Computed values

With PBEsol, we obtain for ordered Mg0.5Cd0.5Se (R-3m, No. 166) an isotropic shear modulus μ (Hill approximation) of 36.21 GPa, an E_VRH of 92.22 GPa, an elastic stiffness coefficient c11 of 117.5 GPa, an elastic stiffness coefficient c12 of 41.18 GPa and an elastic stiffness coefficient c13 of 45.10 GPa.

Calculations on ordered Sn0.5Ge0.5Se2 (I-4, No. 82) with PBEsol yield an isotropic shear modulus μ (Hill approximation) of 9.20 GPa, an E_VRH of 23.06 GPa, an elastic stiffness coefficient c11 of 28.03 GPa, an elastic stiffness coefficient c12 of 1.27 GPa and an elastic stiffness coefficient c13 of 18.97 GPa.

With PBEsol, we obtain for alpha-LiMgN (F-43m, No. 216) an isotropic shear modulus μ (Hill approximation) of 84.80 GPa, an E_VRH of 199.4 GPa, an elastic stiffness coefficient c11 of 268.5 GPa, an elastic stiffness coefficient c12 of 19.57 GPa and an elastic stiffness coefficient c44 of 65.29 GPa.

Calculations on ordered Hf0.5Ti0.5C (P4/mmm, No. 123) with PET-OMAD-S (machine-learned potential) yield an isotropic shear modulus μ (Hill approximation) of 159.7 GPa, an E_VRH of 394.6 GPa, a highest Gamma-point phonon wavenumber of the calculated cell of 645.7 cm-1, a ΔE_mix vs. Fm-3m TiC and Fm-3m HfC of 64.63 meV per atom, a Poisson's ratio from the Hill-averaged bulk and shear moduli of 0.235 and an aggregate compressional wave velocity VP of 7.044 km/s.

With PBE, we obtain for B1 LiCl (at 2.5 gigapascals) an isotropic shear modulus μ (Hill approximation) of 26.02 GPa, an E_VRH of 64.75 GPa, an elastic stiffness coefficient c11 of 73.57 GPa, an elastic stiffness coefficient c12 of 26.52 GPa and an elastic stiffness coefficient c44 of 27.83 GPa. Measurements on LiCl (Fm-3m) at ambient pressure find a shear modulus of 19.3 GPa, a C11 of 49.4 GPa (300 K) and a C12 of 23.1 GPa (single crystal, 295 K). Measurements on LiCl (NaCl structure, Fm-3m) at ambient pressure find a Young's modulus of 47.97 GPa (polycrystal, 298 K, Voigt-Reuss-Hill average of single-crystal constants, from single-crystal elastic constants). Measurements on LiCl (cubic, Fm-3m) at ambient pressure find a C44 of 25 GPa (298 K).

With MACE-MPA-0 (machine-learned potential), we obtain for TaNb2 (I4/mmm, No. 139) (in the TaMo2 lattice) an isotropic shear modulus μ (Hill approximation) of 38.17 GPa, an E_VRH of 110.2 GPa, an elastic stiffness coefficient c11 of 417.1 GPa, an elastic stiffness coefficient c12 of 287.3 GPa, an elastic stiffness coefficient c13 of 284.3 GPa and an elastic stiffness coefficient c33 of 401.1 GPa.

With PET-OMat-S (machine-learned potential), we obtain for WMoCuAl5 (P4/mmm) an isotropic shear modulus μ (Hill approximation) of 100.6 GPa, an E_VRH of 244.7 GPa, an elastic stiffness coefficient c11 of 255.7 GPa, an elastic stiffness coefficient c12 of 117.5 GPa, an elastic stiffness coefficient c13 of 71.46 GPa and an elastic stiffness coefficient c33 of 265.2 GPa.

Calculations on B2NP (P3m1, No. 156) (+1.6% [1-100] uniaxial strain) with PBEsol yield an isotropic shear modulus μ (Hill approximation) of 184.0 GPa, an E_VRH of 428.9 GPa, a ΔE vs. the undeformed cell of 2.840 meV per atom, a uniaxial stress σ (positive in tension) of 6.408 GPa, a Poisson's ratio from the Hill-averaged bulk and shear moduli of 0.166 and an aggregate compressional wave velocity VP of 12.08 km/s.

With LDA, we obtain for rock-salt NaCl (Fm-3m) an isotropic shear modulus μ (Hill approximation) of 17.98 GPa, an E_VRH of 45.56 GPa, an elastic stiffness coefficient c11 of 71.49 GPa, an elastic stiffness coefficient c12 of 13.16 GPa and an elastic stiffness coefficient c44 of 12.87 GPa. In the lab, NaCl (Fm-3m) shows a shear modulus of 14.7 GPa (polycrystal, 98% dense), a Young's modulus of 40 GPa (polycrystal, hot forged), a C11 of 48.7 GPa (single crystal, 298 K, adiabatic), a C12 of 12.3 GPa (rock-salt, single crystal, 293 K) and a C44 of 12.75 GPa (halite, single crystal, 290 K).

Calculations on CsCl-type NiBe with PET-OMAD-S (machine-learned potential) yield an isotropic shear modulus μ (Hill approximation) of 86.41 GPa, an E_VRH of 223.1 GPa, an elastic stiffness coefficient c11 of 236.6 GPa, an elastic stiffness coefficient c12 of 148.7 GPa, an elastic stiffness coefficient c44 of 135.5 GPa and a Poisson's ratio from the Hill-averaged bulk and shear moduli of 0.291. Experiment gives it a Young's modulus of 186 GPa (B2).

Calculations on ordered GaP0.5As0.5 (R-3m, No. 166) (in the Al2PAs lattice) with GFN1-xTB (tight binding) yield an isotropic shear modulus μ (Hill approximation) of 38.84 GPa, an E_VRH of 105.5 GPa, an elastic stiffness coefficient c11 of 175.1 GPa, an elastic stiffness coefficient c12 of 92.37 GPa, an elastic stiffness coefficient c13 of 106.2 GPa and an elastic stiffness coefficient c33 of 157.3 GPa.

Calculations on NbP (I41md) with PET-OMAD-S (machine-learned potential) yield an isotropic shear modulus μ (Hill approximation) of 93.24 GPa, an E_VRH of 237.9 GPa, an elastic stiffness coefficient c11 of 290.2 GPa, an elastic stiffness coefficient c12 of 153.2 GPa, an elastic stiffness coefficient c13 of 121.1 GPa and an elastic stiffness coefficient c33 of 237.2 GPa. As measured, NbP (I41md) has a C11 of 350 GPa (tetragonal non-centrosymmetric, single crystal, 77 K, ultrasound pulse-echo) and a C33 of 280 GPa (tetragonal, 1.8 K, ultrasound pulse-echo with density).